{"compound": "rhombohedral InGaSeTe", "space_group": "R3m, #160", "system": "2D slab, 1L nanosheet", "method": "r2SCAN+rVV10", "theoretical smallest direct gap [eV]": 0.800}
{"compound": "thortveitite-type Mg2As2O7", "method": "r²SCAN", "theoretical smallest direct gap [eV]": 3.640}
{"compound": "geikielite (MgTiO3)", "space_group": "R-3, #148", "system": "(0001) face, film thickness 18.7 Å", "method": "r²SCAN", "theoretical smallest direct gap [eV]": 2.908, "measured": "bulk MgTiO3 (geikielite, R-3): band gap = 3.7 eV"}
{"compound": "(10-10) 2H-InAs surface", "system": "film thickness 14.9 Å", "method": "PBEsol", "theoretical smallest direct gap [eV]": 0.394, "measured": "InAs (wurtzite, P63mc): band gap = 0.44 eV (nanostructure, 300 K, polarized photocurrent spectroscopy)"}
{"compound": "(100) monoclinic YNbO4 surface", "space_group": "P2_1, #4", "system": "film thickness 5.1 Å", "method": "PBE", "theoretical smallest direct gap [eV]": 2.896, "measured": "bulk YNbO4 (monoclinic fergusonite, C2/c): band gap = 4.56 eV (powder, 300 K, diffuse reflectance)"}
{"compound": "(110) B1 YN surface", "system": "film thickness 6.9 Å", "method": "HSE06@PBE", "theoretical smallest direct gap [eV]": 1.887, "measured": "bulk YN (Fm-3m): smallest direct gap = 1.45 eV (powder, optical absorption edge)"}
{"compound": "24H-CdI2", "space_group": "P3m1, #156", "system": "2D slab, 1L nanosheet", "method": "PBE0@PBE", "theoretical smallest direct gap [eV]": 4.341, "measured": "CdI2 (P63mc): smallest direct gap = 3.8 eV (at an unstated temperature, by optical reflectivity, on a single crystal)"}
{"compound": "(110) orthorhombic Cd3Se2Te surface", "space_group": "Cmc2_1, #36", "system": "film thickness 13.0 Å", "method": "r²SCAN", "theoretical smallest direct gap [eV]": 1.632}
{"compound": "SnGe4Se2Te3", "space_group": "Cm", "system": "(010) surface, 8.2 Å film", "method": "HSE06@PBE", "remark": "doubtful", "theoretical smallest direct gap [eV]": 1.081}
{"compound": "Zn3SSeTe", "space_group": "P3m1", "method": "PBE0@PBE", "theoretical smallest direct gap [eV]": 1.858}
{"compound": "(110) orthorhombic HfGeTe4 surface", "space_group": "Cmc2_1, #36", "system": "film thickness 11.5 Å", "method": "HSE06@PBE", "theoretical smallest direct gap [eV]": 1.075}
{"compound": "(11-20) trigonal MgCd2PAs surface", "space_group": "P3m1, #156", "system": "film thickness 6.3 Å", "method": "LDA", "remark": "doubtful: the gap is so narrow that the bands may be crossed or inverted", "theoretical smallest direct gap [eV]": 0.165}
{"compound": "HfSnS4", "space_group": "P21", "method": "PBE", "theoretical smallest direct gap [eV]": 0.895}
{"compound": "rhombohedral SnGeSeTe", "space_group": "R3m, #160", "method": "GLLB-SC", "theoretical smallest direct gap [eV]": 0.386}
{"compound": "BaS2", "space_group": "C2/c", "method": "rVV10", "theoretical smallest direct gap [eV]": 1.603}
{"compound": "α-quartz GeO2", "method": "HSE06@PBE", "theoretical smallest direct gap [eV]": 5.133, "measured": "band gap = 6.6 eV (hexagonal, quartz type)"}
{"compound": "(100) tetragonal Pb2SSe surface", "space_group": "P4/nmm, #129", "system": "film thickness 6.4 Å", "method": "HSE06@PBE", "theoretical smallest direct gap [eV]": 1.589, "measured": "bulk PbS0.5Se0.5 (alloy, Fm-3m): band gap = 0.33 eV (300 K)"}
{"compound": "(11-20) trigonal AlBN2 surface", "space_group": "P3m1, #156", "system": "film thickness 7.1 Å", "method": "PBE0@PBE", "theoretical smallest direct gap [eV]": 4.048}
{"compound": "(0001) 4H-C surface", "system": "hydrogen-terminated film, 12.4 Å thick", "method": "PBEsol", "theoretical smallest direct gap [eV]": 2.589, "measured": "bulk C (diamond, Fd-3m): smallest direct gap = 7.02 eV (single crystal, 295 K, reflectance)"}
{"compound": "GeBi2Te4", "space_group": "R3m", "method": "r²SCAN", "theoretical smallest direct gap [eV]": 0.436, "measured": "GeBi2Te4 (R-3m): band gap = 0.2 eV (0 K)"}
{"compound": "monoclinic In4Se3S", "space_group": "Pm, #6", "system": "2D slab, 1L nanosheet", "method": "PBE+D3(BJ)", "theoretical smallest direct gap [eV]": 1.754}
{"compound": "4H-SnSe2", "space_group": "P6_3mc, #186", "system": "2D slab, 2-layer stack", "method": "HSE06", "theoretical smallest direct gap [eV]": 1.544, "measured": "bulk SnSe2 (CdI2 type, P-3m1): smallest direct gap = 1.97 eV (single crystal, 77 K, allowed direct transitions, optical absorption edge)"}
{"compound": "Sb2Se3", "space_group": "Pnma", "system": "sheet, 2 layers", "method": "PBE+D3(BJ)", "theoretical smallest direct gap [eV]": 0.874, "measured": "bulk Sb2Se3 (orthorhombic, Pnma): smallest direct gap = 1.17 eV (298 K)"}
{"compound": "SrTe", "system": "(001) slab, thickness ~13 Å, Ca replacing the outermost Sr atoms", "method": "HSE06@PBE", "theoretical smallest direct gap [eV]": 2.716}